crystal; space group; system; functional; remark; computed minimum direct band gap [eV]; expt.
GeSiN₂O; P2₁, No. 4; -2% equibiaxial strain in (100); DFT (PBE); -; 3.881; -
TiO2; P42/nmc; on the lattice of ZrO2; DFT (PBE); -; 2.000; unstrained TiO2 (anatase, I41/amd): smallest direct gap = 3.98 eV (experiment quoted from earlier work)
HgZnS2; P3m1; -; DFT (PBEsol); doubtful: the gap is so narrow that the bands may be crossed or inverted; 0.018; -
Cs2NaYCl6; Fm-3m; at 1.5 GPa; HSE06@PBE; -; 6.662; -